DFT results

| crystal | symmetry | case | measured | functional | computed electronic band gap [eV] |
|---|---|---|---|---|---|
| Tl$_{2}$Cu$_{2}$HfTe$_{4}$ | C222 | - | - | DD-r2SCANH with spin-orbit coupling | 1.00 |
| AlSeCl$_{7}$ | R3m | - | - | HSE06 | 3.67 |
| Cs2CaH4 | I4/mmm | - | - | DD-RSH-CAM with spin-orbit coupling | 5.57 |
| Rb$_{2}$MgCdBr$_{6}$ | P4/m | - | - | an optimally tuned hybrid with spin-orbit coupling | 4.85 |
| Cs$_{2}$HfBr$_{4}$F$_{2}$ | I4/mmm | - | - | HSE06 | 4.53 |
| AlMoO$_{4}$ | P$\bar{4}$2$_{1}$m | - | - | r2SCAN+U | 1.79 |
| Rb2MgF6 | P2/m | - | - | PBE0 | 4.99 |
| AlHS2 | Cmc21 | - | - | HSE06 | 2.83 |
| YMnAl | Imma | - | - | r2SCAN+rVV10 | 0.00 |
| CaMg$_{2}$N$_{2}$ | P$\bar{3}$m1 | - | band gap 3.2 eV (trigonal P-3m1, powder, 300 K, diffuse reflectance) | HSE06 | 3.30 |
| VMoO$_{5}$ | Ama2 | - | VMoO5 (P4/n): band gap 1.6 eV (photoacoustic spectroscopy) | HSE06 | 2.91 |
| CuMnWTe4 | P-42c | - | - | r²SCAN | 0.05 |
| Rb$_{2}$NiPdF$_{6}$ | I4/mmm | - | - | HSE06 | 3.27 |
| BaSeS2 | P-421m | - | - | r²SCAN | 1.60 |
| K$_{2}$AuOI | Pmma | - | - | HSE06 | 3.49 |
| BiHgO$_{2}$Br | Pbcn | - | - | HSE06 | 2.69 |
| ScCuAuZn | P4/nmm | - | - | r²SCAN | 0.00 |
| AgFeF$_{5}$ | P$\bar{1}$ | - | - | r²SCAN | 0.45 |
| Be$_{3}$ONF | R3m | - | - | r2SCAN+rVV10 | 6.05 |
| Hg$_{3}$Te$_{2}$Cl$_{2}$ | I2$_{1}$3 | - | band gap 3.0 eV | r2SCAN+rVV10 | 2.09 |
| Rb$_{2}$SnI$_{6}$ | P2$_{1}$/c | - | - | HSE06 | 1.37 |
| TaOF$_{3}$ | P2$_{1}$ | start: r²SCAN | - | GW (G0W0@r2SCAN) | 7.27 |
| Tl$_{3}$Be$_{2}$Br$_{11}$ | P321 | - | - | r2SCAN+rVV10 | 1.12 |
| Nb3Te | Pm-3n | - | band gap 0 eV (A15, a metal, no gap) | r²SCAN | 0.00 |
| Lu2MoO4(SeO3)2 | P-1 | - | - | DD-RSH-CAM with spin-orbit coupling | 5.54 |
| Cu$_{2}$NbPN$_{4}$ | Pc | - | - | HSE06 | 2.20 |
| PdBr$_{2}$ | C2/c | - | - | HSE06 | 1.85 |
| Ca$_{2}$Ni$_{5}$O$_{8}$ | C2/m | - | - | r2SCAN+U | 0.80 |
| CaV$_{2}$O$_{4}$ | P2$_{1}$/c | - | CaV2O4 (calcium ferrite type, Pnma): optical gap 0.07 eV (polycrystal, optical conductivity) | r2SCAN+U | 1.33 |
| TiIrP | Pnma | - | - | r²SCAN | 0.00 |
| V2B4O7(BO3) | P321 | - | - | PBE | 0.00 |
| BaSrF4 | I41/amd | - | - | r²SCAN | 7.39 |